Task: estimate the PET-MAD-S 1.6 (machine-learned potential) result for Pb5SeTe4 in I4/mmm.
Answer: volume per atom 34 Å³ per atom

Task: estimate the LDA result for Cd<sub>3</sub>HgZn<sub>4</sub>Se<sub>8</sub> in R3m.
Answer: volume per atom 24 Å³ per atom

Q: What does PBEsol give for CdHg<sub>3</sub>Zn<sub>2</sub>Te<sub>6</sub> in P1?
A: The volume per atom is 32 Å³ per atom.

Q: What does PBEsol+D3(BJ)-ATM give for InGa<sub>3</sub>SbP<sub>3</sub> in R3m?
A: The volume per atom is 23 Å³ per atom.

Q: What does PBE+D3(BJ) give for WReS<sub>2</sub>Te<sub>2</sub> in Pm?
A: The volume per atom is 21 Å³ per atom.

Q: What does r2SCAN give for Al<sub>2</sub>AsP in P-4m2?
A: The volume per atom is 22 Å³ per atom.

As measured, HfO2 (P21/c) has a volume of 11.53 Å³/atom (diffraction).
Q: What does MACE-MPA-0+D3(BJ) (machine-learned potential) give for HfO<sub>2</sub> in P4<sub>2</sub>/nmc?
A: The volume per atom is 11 Å³ per atom.

Task: estimate the PBEsol result for Sc<sub>3</sub>AlN<sub>4</sub> in Pm-3m.
Answer: volume per atom 11 Å³ per atom

Measurements on LaPb3 (Pm-3m) find a volume of 30.16 Å³/atom (diffraction).
Q: What does PET-OMat-S (machine-learned potential) give for L12 LaPb3 in Pm-3m?
A: The volume per atom is 31 Å³ per atom.

Task: estimate the MACE-MPA-0 (machine-learned potential) result for LiAlPI in R3m.
Answer: volume per atom 26 Å³ per atom

Q: What does MEAM (force field) give for CSi3 in P3m1?
A: The volume per atom is 15 Å³ per atom.

Task: estimate the PET-MAD-S 1.6 (machine-learned potential) result for Zn4Se2STe in Pmm2.
Answer: volume per atom 23 Å³ per atom

Q: What does GFN1-xTB (tight binding) give for SnSi4C5 in Cm?
A: The volume per atom is 12 Å³ per atom.

Task: estimate the MACE-MPA-0 (machine-learned potential) result for Na<sub>4</sub>PdPtAs<sub>4</sub> in C2/m.
Answer: volume per atom 23 Å³ per atom

Measurements on Ga2O3 (C2/m) find a volume of 10.44 Å³/atom (273 K, diffraction).
Task: estimate the PBE result for α-Ga<sub>2</sub>O<sub>3</sub>.
Answer: volume per atom 10 Å³ per atom

Q: What does rigid-ion Morse (force field) give for Ba<sub>2</sub>ZrTiO<sub>6</sub> in P4mm (remark: doubtful)?
A: The volume per atom is 14 Å³ per atom.

Q: What does PBE+D3(BJ) give for Al<sub>2</sub>SeS in P6<sub>3</sub>mc?
A: The volume per atom is 23 Å³ per atom.

Task: estimate the PBEsol result for In<sub>4</sub>PN<sub>3</sub> in P-43m.
Answer: volume per atom 18 Å³ per atom

Task: estimate the MACE-MPA-0 (machine-learned potential) result for GeSiO<sub>4</sub> in I4<sub>1</sub>md.
Answer: volume per atom 9 Å³ per atom

Q: What does PBEsol give for HfTiO4 in Pmn21?
A: The volume per atom is 19 Å³ per atom.

Task: estimate the PBEsol result for TiTaNbSi<sub>6</sub> in P2.
Answer: volume per atom 14 Å³ per atom

In experiments on BaTiO3 (P4mm), the volume is 12.85 Å³/atom (diffraction).
Task: estimate the MACE-MPA-0 (machine-learned potential) result for tetragonal BaTiO<sub>3</sub>.
Answer: volume per atom 13 Å³ per atom

Experiment gives WS2 (R3m) a volume of 17.74 Å³/atom (diffraction).
Task: estimate the GFN1-xTB (tight binding) result for WS<sub>2</sub> in Cm.
Answer: volume per atom 17 Å³ per atom

Task: estimate the PBE result for Cd<sub>2</sub>HgSe<sub>3</sub> in P3m1.
Answer: volume per atom 30 Å³ per atom